Calculated properties

With r2SCAN, we obtain for Sc$_{2}$YInO$_{6}$ in R3, rhombohedral (remark: doubtful) a direction-averaged hole mass m$_{h}$ (harmonic mean) of 2.924 m0. With revTPSS, we obtain for HfZr3O8 in P-4m2 (remark: doubtful: it includes the strain energy of another functional's geometry) a formation energy per atom of -3.46 eV/atom. With PBE, we obtain for TiWGe in P-62m (at 12 GPa) an atomic volume of 15.0 Å³/atom. With PBE, we obtain for a sheet of PbZnTe2 a softest optical mode frequency at q = 0 (negative if unstable) of 18.35 cm⁻¹. Calculations on ZnGeSn$_{2}$P$_{4}$ in I$\bar{4}$, tetragonal with PBE yield a density of states within about 0.2 eV of the Fermi energy of 0.464 states/eV per atom. Calculations on Ge$_{3}$Si in P3m1, trigonal with r2SCAN yield an atomic volume of 22.1 Å³/atom. With PET-MAD-S 1.6 (machine-learned potential), we obtain for La$_{2}$Ag$_{4}$LiMg in P4/mmm, tetragonal a formation energy per atom of -0.22 eV/atom. With HSEsol, we obtain for a sheet of WMoO6 a computed band-gap energy of 2.30 eV. With PBE, we obtain for Hf2TaC3 in I4/mmm an atomic volume of 12.0 Å³/atom. When unstrained BeO (bromellite, P63mc) is measured, the highest zone-centre phonon is 1097 cm⁻¹ (Raman). With PBEsol, we obtain for α-BeO (under biaxial strain of +0.5% in the (0001) plane) (remark: without LO-TO splitting) a highest optical phonon frequency at Γ of 865 cm⁻¹. Calculations on cubic perovskite BiAlO3 in Pm-3m with PBE+D3(BJ) yield a formation energy per atom of -2.14 eV/atom. Calculations on Al$_{3}$NPAs in P3m1, trigonal with r2SCAN yield an atomic volume of 17.6 Å³/atom. Experiment gives unstrained CrN (NaCl type) an ordered moment of 2.4 μB (for Cr, low temperature, neutron diffraction). Calculations on CrN in I4/mmm, tetragonal (under biaxial strain of -1.2% in the (100) plane) with PBEsol yield a maximum site-projected spin moment of 2.075 μB, an E(ε) − E(0) of 4.372 meV/atom and a mean in-plane stress σ$_{∥}$ (positive = tensile) of -6.631 GPa. Calculations on CaCdO$_{2}$ in P4/mmm, tetragonal (under biaxial strain of +1.2% in the (001) plane) with PET-OMAD-S (machine-learned potential) yield an atomic volume of 13.4 Å³/atom. Calculations on B2 ScAl in Pm-3m (+4.5% biaxial strain in the (111) plane) with PET-OMAD-S (machine-learned potential) yield an atomic volume of 20.3 Å³/atom. With PET-MAD-S 1.6 (machine-learned potential), we obtain for Na$_{3}$V$_{6}$N$_{11}$ in P4bm, tetragonal (under biaxial strain of +1.2% in the (100) plane) an atomic volume of 14.4 Å³/atom. With CHGNet 0.3.0 (machine-learned potential), we obtain for Mn$_{3}$Co$_{2}$O$_{5}$ in R$\bar{3}$m, rhombohedral a softest optical mode frequency at q = 0 (negative if unstable) of 58.81 cm⁻¹. In the lab, unstrained CuCo2S4 (Fd-3m) shows a band gap of 0 eV (a metal, no gap). Calculations on thiospinel CuCo$_{2}$S$_{4}$ (under biaxial strain of -0.8% in the (001) plane) with PBE yield a computed band-gap energy of 0.00 eV. Calculations on monoclinic NbWN2Cl2 in Cm, #8 (biaxially strained by -1.2% in the (100) plane) with vdW-DF-C09 yield a density of states within about 0.2 eV of the Fermi energy of 0.312 states/eV per atom, an E(ε) − E(0) of 5.454 meV/atom and a mean in-plane stress σ$_{∥}$ (positive = tensile) of -5.075 GPa. Calculations on MgZnO$_{2}$ in Cm, monoclinic with mBJ (remark: doubtful) yield a direction-averaged hole mass m$_{h}$ (harmonic mean) of 1.587 m0. With LDA, we obtain for NbWSe$_{3}$Te in P3m1, trigonal a formation energy per atom of -0.60 eV/atom. With r2SCAN, we obtain for Au$_{3}$Sn in Fm$\bar{3}$m, cubic an atomic volume of 19.3 Å³/atom. Calculations on ZnGeAs$_{2}$ in P$\bar{4}$m2, tetragonal with r2SCAN yield a total energy with respect to the I$\bar{4}$2d structure of 28.59 meV/atom. Calculations on CdMnSSe in Cm, monoclinic with HSEsol yield a maximum site-projected spin moment of 4.400 μB.